Within DFT (PBE), Sc2GaAlO6 (P-6m2, No. 187) (remark: doubtful: it includes the strain energy of another functional's geometry) is found to have a formation energy from the elements of -2.94 eV/atom.
Within MACE-MPA-0 (machine-learned potential), Fe3Co5 (Pmm2, No. 25) (uniaxially strained by +1.5% along [001]) is found to have an energy relative to the unstrained structure of 1.746 meV/atom and an axial stress under uniaxial loading (tensile positive) of 3.269 GPa.
MoWS2Se2 (P-6m2) (+0.75% biaxial strain in the (0001) plane) was studied in DFT (LDA) (remark: doubtful), where its me* equals 0.37 m0.
Within DFT (PBE), PbSnO3 (lead metastannate) (Amm2, No. 38) is found to have a volume per atom of 14.4 Å^3/atom. Experiment gives PbSnO3 (Fd-3m) a volume of 15.39 Å³/atom (diffraction).
Within DFT (r2SCAN), AuInSn (Amm2, No. 38) (+2% strain along the [001] axis, no transverse cell relaxation) is found to have an average nearest-neighbor distance of 2.870 Å, a shortest Au–neighbor distance in the first coordination shell of 2.856 Å and a longest Au–X distance (X = first-shell neighbor) of 2.925 Å.
Within MACE-MPA-0 (machine-learned potential), PbTiO3 (PTO) (Amm2, No. 38) is found to have a lowest zone-centre optic mode frequency (negative when imaginary) of 60.27 cm^-1.
Within revPBE, ordered W0.5Mo0.5O3 (P4cc, No. 103) ((110) biaxial strain, ε = +2%) (remark: doubtful: the gap is so narrow that the bands may be inverted) is found to have a me* of 0.31 m0.
SnZrTe3 (R3m, No. 160) was studied in DFT (r2SCAN), where its volume per atom equals 38.2 Å^3/atom.
Within DFT (PBEsol), InScAlN3 (P21, No. 4) (remark: without LO-TO splitting) is found to have an ω_max(Γ) of 681 cm^-1.
ZrSiC2 (P63mc, No. 186) was studied in MACE-MPA-0 (machine-learned potential) (remark: without LO-TO splitting), where its ω_max(Γ) equals 648 cm^-1.
CoZnO2 (P3m1, No. 156) ((0001) biaxial strain, ε = -2.4%) was studied in PET-OMat-S (machine-learned potential), where its volume per atom equals 12.1 Å^3/atom.
Within revPBE, a sheet of ZrSe2 (on the lattice of PtSe2) is found to have a CBM depth below vacuum of 5.06 eV.
Sc4Ir7Co (C2/m, No. 12) was studied in DFT (r2SCAN), where its theoretical electronic band gap equals 0.00 eV.
Within DFT (r2SCAN), a 2D form of Bi2SeTe2 is found to have an ionisation energy of 5.66 eV.
Within PET-OMat-S (machine-learned potential), RbAgCl2 (P-3m1, No. 164) is found to have a single-crystal elastic constant C11 of 33.38 GPa, a single-crystal elastic constant C12 of 20.42 GPa, a single-crystal elastic constant C13 of 16.82 GPa, a single-crystal elastic constant C33 of 47.26 GPa and a single-crystal elastic constant C44 of -0.60 GPa.
Within DFT (PBE), TiSiC2 (Cm, No. 8) (remark: doubtful: it includes the strain energy of another functional's geometry) is found to have a formation energy from the elements of -0.09 eV/atom.
GaInPSb (R3m, No. 160) (uniaxially strained by +0.8% along [0001]) was studied in DFT (PBEsol), where its unit-cell parameter a equals 4.232 Å, its length of lattice vector c equals 20.90 Å, its crystal density equals 5.182 g/cm³, its average nearest-neighbor distance equals 2.481 Å, its shortest Sb–neighbor distance in the first coordination shell equals 2.619 Å and its longest Sb–X distance (X = first-shell neighbor) equals 2.832 Å.
Within DFT (PBEsol), L12 trinickel silicide is found to have a unit-cell parameter a of 3.460 Å, a crystal density of 8.182 g/cm³ and an average nearest-neighbor distance of 2.447 Å. Experiment gives Ni3Si (Pm-3m) a = 3.506 Å (β1, AuCu3 type) and a density of 7.91 g/cm³ (X-ray).
Within DFT (PBE), CdZnW2O8 (P2, No. 3) (+3% biaxial (100) strain at constant perpendicular cell length) is found to have a me* of 1.82 m0.
Within GW (G0W0 from PBE), cubic perovskite strontium stannate is found to have a theoretical electronic band gap of 2.99 eV. Experimentally, SrSnO3 (orthorhombic perovskite, Pnma) has a band gap of 4.27 eV (indirect).
Within DFT (PBEsol), MnS2 (manganese disulfide) (Pa-3, No. 205) is found to have a volume per atom of 13.4 Å^3/atom.
Within PET-OMat-S (machine-learned potential), RuRhCo2 (C2/m, No. 12) ((100) biaxial strain, ε = +1%) is found to have a volume per atom of 12.7 Å^3/atom.
ordered Sr0.25Ca0.75F2 (Pm-3m, No. 221) was studied in HSE06@PBE, where its theoretical direct band gap equals 9.321 eV.
LaPtGe (I41md, No. 109) was studied in DFT (r2SCAN), where its theoretical electronic band gap equals 0.00 eV. Experiment gives it a band gap of 0 eV (a metal, no gap).
Within DFT (PBE), Ag2ClBr (Imma) is found to have a longest Ag–X distance (X = first-shell neighbor) of 2.903 Å.
Within DFT (LDA), Cd6S2SeTe3 (Cm, No. 8) (+2% biaxial (001) strain at constant perpendicular cell length) is found to have a hole effective mass mh* harmonically averaged over directions of 0.137 m0, an energy relative to the unstrained structure of 7.372 meV/atom and a mean in-plane stress σ∥ (positive = tensile) of 2.153 GPa.
CuPt-ordered InGaP2 (R3m) was studied in TPSS, where its volume per atom equals 23.4 Å^3/atom.
Hf2Ru5N7 (C2/m) was studied in DFT (PBE) (remark: doubtful), where its formation energy from the elements equals -0.01 eV/atom.
Within GFN1-xTB (tight binding), Si2CGe (I-42d, No. 122) ((001) biaxial strain, ε = -1%) is found to have an energy relative to the unstrained structure of 1.813 meV/atom and a mean in-plane stress σ∥ (positive = tensile) of -1.827 GPa.
Be3ZnO4 (I-42m, No. 121) (+1.5% biaxial (001) strain at constant perpendicular cell length) was studied in PBE0@PBE, where its theoretical electronic band gap equals 6.88 eV.
Within DFT (PBEsol), In2Ga3Al3N8 (Pm, No. 6) ((100) biaxial strain, ε = -0.5%) is found to have a longest In–X distance (X = first-shell neighbor) of 2.148 Å and an out-of-plane strain normal to (100) of 0.422 %.
PdPt3SiGe3 (Pm) (-1.6% biaxial strain in the (010) plane) was studied in DFT (PBE), where its volume per atom equals 16.4 Å^3/atom.